Simulation summary

trigonal scandium gallium aluminum nitride (ScGaAl₂N₄) (P3m1), -1% uniaxial strain along [0001] | r²SCAN | theoretical smallest direct gap: 3.557 eV
orthorhombic AlZn₂NO₂ (Cmc2₁) | sX-LDA | theoretical smallest direct gap: 3.119 eV
monoclinic Al₃GaSeTe₅ (Pm), on the lattice of GaSb3SeTe5 | HSE06 | theoretical smallest direct gap: 1.199 eV
monoclinic lithium lanthanum niobium oxide (LiLa₂NbO₆) (P2₁/c), +1% biaxial strain in the (001) plane, other dimensions held | mTASK | theoretical smallest direct gap: 4.741 eV
monoclinic scandium aluminum nitride (Sc₂AlN₃) (C2/m), on the lattice of Sc2GaN3 | HSE06 | theoretical smallest direct gap: 2.446 eV
rhombohedral Ga₂BaB₂O₇ (R32) | HSE06 | theoretical smallest direct gap: 5.768 eV
orthorhombic Al₃InP₂SbAs (Amm2) | HISS+SOC | theoretical smallest direct gap: 1.038 eV
monoclinic YHgOSe (C2), on the lattice of HgBiOSe | r²SCAN (remark: doubtful) | theoretical smallest direct gap: 1.970 eV
CsLi2BiBr6 (R-3), +0.5% biaxial strain in the (10-10) plane | r²SCAN | theoretical smallest direct gap: 3.866 eV
rhombohedral Zn₄HgSSe₄ (R3m), +1% biaxial strain in the (10-10) plane | WC | theoretical smallest direct gap: 0.181 eV
tetragonal hafnium platinum thallium antimonide (Hf₂Pt₂TlSb) (I-42d), on the lattice of Hf2Pt2AlSb | HSE06 | theoretical smallest direct gap: 1.158 eV
cubic rubidium lithium scandium fluoride (Rb₂LiScF₆) (Fm-3m) | GW (G0W0 from HSE06) | theoretical smallest direct gap: 11.86 eV
monoclinic CaBaB₂O₅ (C2) | sX-LDA | theoretical smallest direct gap: 6.088 eV
tetragonal BeSiAs₂ (I-42d), on the lattice of BeSiP2 | evGW0@r²SCAN | theoretical smallest direct gap: 1.346 eV
InGaB2N4 (I-42m), -0.8% biaxial strain in the (110) plane | HSE06 | theoretical smallest direct gap: 3.342 eV
α-SnS (Pnma), +3% biaxial strain in the (100) plane, other dimensions held | DD-RSH-CAM (remark: doubtful: the result may owe much to the strain of another method's geometry) | theoretical smallest direct gap: 1.899 eV [experimental value: unstrained SnS (orthorhombic puckered-layer (Pmcn), Pnma): smallest direct gap 1.28 eV (300 K, polarized reflection/transmission)]
trigonal indium zirconium bromide (In₂ZrBr₆) (P-3m1) | HSE06 | theoretical smallest direct gap: 3.243 eV
AlSCl (P3m1), +0.5% uniaxial strain along [1-100] | revPBE0 | theoretical smallest direct gap: 5.973 eV
tetragonal AlZnBO₄ (I-4), at 12 GPa | HSE06 | theoretical smallest direct gap: 6.721 eV
monoclinic barium copper silver oxide (Ba₂Cu₃AgO₄) (C2/m), +2% uniaxial strain along [010] | GGA-PBEsol | theoretical smallest direct gap: 1.371 eV
tetragonal cesium indium sulfide (CsInS₂) (I-4m2) | LDA (VWN) | theoretical smallest direct gap: 1.447 eV
tetragonal LSO (I4₁/amd) | HISS+SOC | theoretical smallest direct gap: 5.855 eV [experimental value: Lu2SiO5 (C2/c): optical gap 6.6 eV (8 K)]
monoclinic magnesium lanthanum titanium oxide (MgLa₂TiO₆) (C2/m), +2.4% uniaxial strain along [001] | r²SCAN | theoretical smallest direct gap: 3.690 eV
tetragonal Al₅P₄As (I-4m2), at 1 GPa | HSE06 | theoretical smallest direct gap: 2.334 eV